With r²SCAN+rVV10, we obtain for K2CoAs2 (Cmcm) an E_f of -0.3 eV atom⁻¹.
With HSE, we obtain for ScZr2Cl7 (P312) a calculated lowest direct bandgap of 0.68 eV.
Calculations on Rb2RuCl4F2 (C2/m) with r²SCAN+rVV10 yield a maximum local magnetic moment of 1.14 μ_B, a spontaneous magnetization of 0.00 T and an energy change from FM to the most stable non-FM ordering of -2 meV per magnetic atom.
Calculations on RbCrH4 (P-62m) with r²SCAN yield a volume per atom of 13 Å3/atom.
With HSE, we obtain for LiTaOF4 (P4/n) a calculated lowest direct bandgap of 6.54 eV.
With r²SCAN+U+rVV10, we obtain for MnTi2Br6 (C2/m) an E_f of -1.4 eV atom⁻¹.
Calculations on AcTh2PS4 (P212121) with r²SCAN+rVV10 yield a first-step mass loss due to S release of 1.9 %.
With HSE, we obtain for KMgP (P4/nmm) a calculated lowest direct bandgap of 2.54 eV.
With r²SCAN+U+rVV10, we obtain for vanadium(III) bromide (P63/mcm) a calculated density of 4.26 g/cm^3 and an energy above the convex hull of competing phases of 34 meV per atom. Experimentally, VBr3 (BiI3 type, R-3) has a density of 4.2 g/cm³ (298 K, pycnometer).
Calculations on KPdF3 (Pnma) with HSE yield a magnetization M of 0.0 μB per atom.
Calculations on CoPdF6 (R-3) with r²SCAN yield a calculated density of 4.82 g/cm^3, an energy above the convex hull of competing phases of -15 meV per atom and an energy of cohesion of 3.58 eV atom⁻¹.
Calculations on (SeCl3)(ClO4) (P-3) with r²SCAN+D4 yield an E_f of -0.1 eV atom⁻¹.
With r²SCAN+rVV10, we obtain for RbAlSb2 (Pna21) a magnetization M of 0.0 μB per atom.
With DD-r²SCANH with spin-orbit coupling, we obtain for potassium tetrabromoplatinate(II) (P4/mmm) a calculated electronic band gap of 4.1 eV.
With r²SCAN, we obtain for Ti2FeCo3Si2 (Pn-3m) an E_f of -0.6 eV atom⁻¹.
Calculations on CaTi2O5 (P-1) with r²SCAN yield a calculated electronic band gap of 2.0 eV.
With HSE, we obtain for magnesium hexafluorosilicate (P312) a calculated electronic band gap of 10.4 eV.
With r²SCAN+rVV10, we obtain for Rb2CuInCl6 (R3) an E_f of -1.7 eV atom⁻¹.
Calculations on SrCaSn (Pnma) with GGA-PBE yield a magnetization M of 0.0 μB per atom.
Calculations on LaY4N5 (C2/m) with r²SCAN yield a calculated electronic band gap of 0.6 eV.
With GW (G0W0@r²SCAN), we obtain for Be2PdS3 (P42/mmc) (start: r²SCAN) a calculated electronic band gap of 2.4 eV.
With r²SCAN, we obtain for cubic thallium manganese chloride a volume per atom of 25 Å3/atom.
Calculations on iron phosphate (C222) with r²SCAN yield a maximum local magnetic moment of 3.75 μ_B, a spontaneous magnetization of 0.00 T and an energy change from FM to the most stable non-FM ordering of -48 meV per magnetic atom. When FePO4 (Pnma) is measured, the ordered moment is 4.15 μB (for Fe, at 2 K, by neutron diffraction, on a powder).
Calculations on ZrPd2Zn (P63/mmc) with GGA-PBEsol yield a volume per atom of 17 Å3/atom.